Sn₃Sc₃Sr₂BaH₃ in R32 by MACE-MPA-0 (machine-learned potential) (remark: without LO-TO splitting) → top optical phonon 948 cm⁻¹
BiAgOSe in P4/nmm, +3% (110) biaxial strain by LDA (remark: without LO-TO splitting) → top optical phonon 428 cm⁻¹
BaHfN2 in P4/nmm by PET-OMAD-S (machine-learned potential) (remark: without LO-TO splitting) → top optical phonon 684 cm⁻¹
NiTa in P4/nmm, +1.5% (001) biaxial strain by EAM (force field) (remark: without LO-TO splitting) → top optical phonon 225 cm⁻¹
Ca2Co2BSi in Immm, -2% biaxial strain in the (100) plane by GGA-PBEsol (remark: without LO-TO splitting) → top optical phonon 869 cm⁻¹
ZnCu₂Br₄ in P4̄2m, at p = 4.5 GPa by AM05 (remark: without LO-TO splitting) → top optical phonon 235 cm⁻¹
W₂BaSe₆ in C2/m by PET-MAD-S 1.6 (machine-learned potential) (remark: without LO-TO splitting) → top optical phonon 296 cm⁻¹
zinc-blende BeS in F-43m by PET-OMat-S (machine-learned potential) (remark: without LO-TO splitting) → top optical phonon 556 cm⁻¹
RhZrLiSi in F4̄3m by GGA-PBEsol (remark: without LO-TO splitting) → top optical phonon 429 cm⁻¹
Cd₂AgSc in Fm3̄m by SevenNet-l3i5 (machine-learned potential) (remark: without LO-TO splitting) → top optical phonon 159 cm⁻¹
Zn₂LiRu in P4/mmm by HSE06 (remark: without LO-TO splitting) → top optical phonon 396 cm⁻¹
C11b AlCr₂ in I4/mmm, -1.6% (110) biaxial strain by GGA-PBEsol (remark: without LO-TO splitting) → top optical phonon 412 cm⁻¹
KLaHgBr6 in P312, at 1 GPa by r²SCAN (remark: without LO-TO splitting) → top optical phonon 167 cm⁻¹
In₂RaBr₆ in R3 by r2SCAN+D3(BJ) (remark: without LO-TO splitting) → top optical phonon 227 cm⁻¹
ordered Hg₀.₂₅Zn₀.₅Cd₀.₂₅S₀.₂₅Se₀.₇₅ in Cm by GGA-PBEsol (remark: without LO-TO splitting) → top optical phonon 270 cm⁻¹
Al2PAs in Pmc21 by r²SCAN (remark: without LO-TO splitting) → top optical phonon 426 cm⁻¹
ordered Hg₀.₅Zn₀.₅S₀.₅Te₀.₅ in R3m by Stillinger-Weber (force field) (remark: without LO-TO splitting) → top optical phonon 406 cm⁻¹
Mo₄HfSc in F4̄3m, at p = 2.5 GPa by HSE06 (remark: without LO-TO splitting) → top optical phonon 327 cm⁻¹
Tl₂LaKI₆ in R3 by WC (remark: without LO-TO splitting) → top optical phonon 132 cm⁻¹
ZnCd₅SSe₅ in R3 by HSE06 (remark: without LO-TO splitting) → top optical phonon 268 cm⁻¹
PdO₂ in P3̄m1 by LDA+U (remark: doubtful: it relaxed to a cell whose proportions differ from the given one's by over 8%; without LO-TO splitting) → top optical phonon 589 cm⁻¹
9R-RuBaO₃, uniaxially strained by -3.6% along [112̄0], zero transverse strain by r²SCAN (remark: without LO-TO splitting) → top optical phonon 694 cm⁻¹ [observed: unstrained RuBaO3 (9-layer polytype, R-3m): highest zone-centre phonon = 625 cm⁻¹ (single crystal, 300 K, Raman scattering)]
Na2ThSb2 in P-3m1 by r²SCAN (remark: without LO-TO splitting) → top optical phonon 177 cm⁻¹
SrPt₂GeAl in I4̄m2 by MACE-MPA-0 (machine-learned potential) (remark: without LO-TO splitting) → top optical phonon 247 cm⁻¹